Calculated properties

crystal, symmetry, system, method, remark, result, experimental value
HfZrGeSiO8, I-4, +2.25% uniaxial strain along [100], GGA-PBE, -, calculated smallest direct gap 4.063 eV, -
ordered AgGa0.5Al0.5O2, #12, at 10 GPa, GGA-PBEsol, -, harmonic mean of the directional hole effective masses 1.104 m₀, -
ordered Mg0.75Zn0.25O, #166, "+1% uniaxial strain along [0001], other dimensions held", GGA-PBEsol, -, strain energy Es 0.947 meV/atom; applied uniaxial stress (σ > 0 for tension) 3.111 GPa, -
HgZnAsI, #156, -, PBE+D3(BJ), -, heat of formation -0.22 eV per atom, -
Zn2HfSnO6, #146, +2.4% biaxial strain in the (11-20) plane, SevenNet-0 (machine-learned potential), -, strain energy Es 10.36 meV/atom; average in-plane stress (tensile positive) 5.699 GPa, -
ordered In0.5Ga0.5Se, -, "2D sheet, +2.25% biaxial strain in its plane", GGA-PBEsol, without LO-TO splitting, maximum zone-center phonon frequency (no LO-TO splitting) 263 cm^-1, -
WPtS4, #10, at 1 GPa, rVV10, -, volume 19.3 A^3/atom, -
Cd5SeTe4, I4/mmm, at 3 GPa, GGA-PBEsol, -, D(E) averaged from about 0.2 eV below to about 0.2 eV above EF 0.409 states/eV per atom, -
ZrGeO4, #113, -, GGA-PBEsol, -, harmonic mean of the directional hole effective masses 1.944 m₀; Voigt–Reuss–Hill shear modulus 107.1 GPa; aggregate Young's modulus Y (VRH) 275.0 GPa; elastic constant C11 270.2 GPa; elastic constant C12 170.1 GPa, -
Ca6BiSiN2, #225, -, r²SCAN, -, a-axis lattice constant 9.665 angstrom; volumetric mass density 3.720 g/cm³; average nearest-neighbor distance 2.616 angstrom, -
Au5CuSn6, #164, -1.6% biaxial strain in the (0001) plane, GGA-PBEsol, doubtful, strain energy Es 5.936 meV/atom, -
Ge3Si, C2/m, -, GFN1-xTB (tight binding), -, volume 23.7 A^3/atom, -
ZrNbMoN3, #11, -, GGA-PBE, -, D(E) averaged from about 0.4 eV below to about 0.4 eV above EF 0.210 states/eV per atom, -
ordered PbZr0.5Ti0.5O3, #87, -, r²SCAN, doubtful: it includes the strain energy of another functional's geometry, heat of formation -2.65 eV per atom, -
Y2ScAlO6, #225, at 20 GPa, GGA-PBE, -, a-axis lattice constant 7.481 angstrom; volumetric mass density 5.484 g/cm³; average nearest-neighbor distance 1.979 angstrom; average nearest-neighbor distance at the 6-coordinate Sc site 1.947 angstrom, -
VZrTi2N4, #12, -, SevenNet-l3i5 (machine-learned potential), -, volume 10.1 A^3/atom, -
HfMo2N3, C2/m, +0.8% biaxial strain in the (010) plane, GGA-PBEsol, -, volume 10.5 A^3/atom, -
ScGe2SbS5, #156, -, rev-vdW-DF2, -, heat of formation -0.82 eV per atom, -
greenockite (CdS), -, "+1.5% biaxial strain in the (0001) plane, other dimensions held", GGA-PBE, without LO-TO splitting, maximum zone-center phonon frequency (no LO-TO splitting) 270 cm^-1, "CdS (F-43m): highest zone-centre phonon 246 cm⁻¹ (film, 4.1 nm, 100 K, in situ resonant Raman)"
CsHgAs3O6, #146, -, MACE-MPA-0 (machine-learned potential), -, Voigt–Reuss–Hill shear modulus 4.27 GPa; aggregate Young's modulus Y (VRH) 12.09 GPa; elastic constant C11 26.49 GPa; elastic constant C12 21.37 GPa; elastic constant C13 15.00 GPa; elastic constant C33 64.03 GPa, -
AlB2N3, #36, at 16 GPa, r²SCAN, -, volume 6.9 A^3/atom, -
TiSiC2, #160, -1% biaxial strain in the (0001) plane, r²SCAN, -, harmonic mean of the directional hole effective masses 1.373 m₀; strain energy Es 3.107 meV/atom; average in-plane stress (tensile positive) -4.340 GPa, -
ZrVN2, #164, -1.5% biaxial strain in the (0001) plane, GGA-PBE, -, calculated Eg 0.00 eV, -
Ta2O5, #65, started as P2/m, GGA-PBE, doubtful: it includes the strain energy of another functional's geometry, relative energy E_rel (reference: Cmmm structure) -0.05 meV/atom, -
ordered Hf0.2Zr0.8O2, #139, -0.75% biaxial strain in the (001) plane, SCAN, -, harmonic mean of the directional hole effective masses 0.725 m₀, -
rock-salt TiN, -, +2% uniaxial strain along [001], PBE+D3(BJ)-ATM, -, volume 9.5 A^3/atom, unstrained TiN (Fm-3m): volume 9.49 Å³/atom (diffraction)
LiNbO3-type ZnSnO3, -, -, GGA-PBE, -, volumetric mass density 6.585 g/cm³; average nearest-neighbor distance 2.027 angstrom; a-axis lattice constant 5.342 angstrom; length of lattice vector c 14.21 angstrom; smallest separation between any tin atom and another atom 2.072 angstrom, "a = 5.262, c = 14.003 Å (powder)"
SrCa6Ge, #123, -, SevenNet-0 (machine-learned potential), -, bulk modulus 18 GPa, -
SrCa6Pb, #123, -, GGA-PBE, doubtful: it includes the strain energy of another functional's geometry, heat of formation -0.14 eV per atom, -
AgMnF4, #60, -, PBE+U, -, a-axis lattice constant 5.058 angstrom; lattice parameter b 5.833 angstrom; length of lattice vector c 11.89 angstrom, -
CdSnAs2, #156, at 3 GPa, GGA-PBE, -, D(E) averaged from about 0.2 eV below to about 0.2 eV above EF 0.193 states/eV per atom; mean carrier speed at the Fermi energy 2.984 10⁵ m/s, -
TiPtTe4, #10, -, PBE+D3(BJ), -, a-axis lattice constant 5.816 angstrom; lattice parameter b 3.916 angstrom; length of lattice vector c 6.704 angstrom; volumetric mass density 8.194 g/cm³; average nearest-neighbor distance 2.723 angstrom; cell angle beta (conventional cell) 90.55 °, -